compound & symmetry & system & measured & theory & remark & calculated band gap Eg [eV] \\
\hline
ordered BaZr0.5Ti0.5O3 & No. 225 & - & BaZr0.5Ti0.5O3 (alloy, Pm-3m): band gap = 3.3 eV (diffuse reflectance) & DFT (LDA) & - & 2.23 \\
ordered GeS0.25Se0.75 & No. 25 & - & GeS0.25Se0.75 (alloy, Pnma): band gap = 1.27 eV (nanostructure, diffuse reflectance) & rev-vdW-DF2 & - & 0.39 \\
Ba2GaO6Sb & No. 123 & - & - & DFT-PBE & doubtful: so small a gap may close between the k-points & 0.03 \\
AlN3ScY & No. 156 & ε_[1-100] = -1.2%, uniaxial & - & DFT-HSE06 & - & 1.25 \\
CHg3Sc & No. 221 & - & - & DFT (LDA) & - & 0.00 \\
Al4BiP2Sb & No. 25 & - & - & DFT-PBE & - & 0.26 \\
F4NaNiRb & No. 107 & - & - & DFT-PBEsol & doubtful & 0.58 \\
O5TiW & No. 31 & P = 10 GPa & - & DFT-PBEsol & - & 0.62 \\
As4Cu3Mg3 & No. 215 & +1% isotropic strain within the (001) plane & - & DFT-PBE & - & 0.00 \\
barium carbonate & No. 12 & - & - & AM05 & - & 4.53 \\
cubic PbHfO3 & Pm-3m & started as Pmmm & PbHfO3 (perovskite, Pbam): band gap = 3.4 eV (optical measurement) & DFT-HSE06 & - & 3.50 \\
B2C2Cd3Si3 & No. 187 & - & - & DFT-PBE & - & 0.00 \\
yttrium orthoscandate & No. 74 & - & YScO3 (amorphous): band gap = 6.0 eV (film) & mBJ & - & 4.83 \\
InSSbTe2 & - & free-standing 2D crystal, at the lattice parameters of BiSbSTe2 & - & DFT-PBEsol & - & 0.52 \\
silicon(IV) oxide & No. 152 & - & band gap = 9.0 eV (quartz, approximate) & HSEsol & - & 7.76 \\
AlIn2N4Sb & No. 82 & at the lattice parameters of In2GaAlN4 & - & DFT-r2SCAN & - & 0.00 \\
Co4FeMnNi2 & No. 156 & - & - & DFT-PBEsol & - & 0.00 \\
layered perovskite Sr2MoO4 & I4/mmm & at 8 GPa & Sr2MoO4 (I4/mmm) at ambient pressure: band gap = 0 eV (a metal, no gap) & rev-vdW-DF2 & - & 0.00 \\
AlB2N2P & No. 156 & - & - & DFT-PBE & doubtful: the gap is so narrow that the bands may be crossed or inverted & 0.08 \\
antimony sesquioxide & No. 227 & +1% biaxial strain in (001), no Poisson relaxation & unstrained Sb2O3 (senarmontite, Fd-3m): band gap = 4.2 eV & HSE06@PBE & - & 4.11 \\
PtS8SnZr2 & - & free-standing 2D crystal & - & GFN1-xTB (tight binding) & - & 0.80 \\
BiHf2KS6 & No. 123 & - & - & HSE06@PBE & - & 0.94 \\
BiSbSe3 & No. 11 & - & - & PBEsol0 & - & 0.91 \\
MgZn2S3 & P3m1 & - & - & DFT-PBEsol & - & 2.25 \\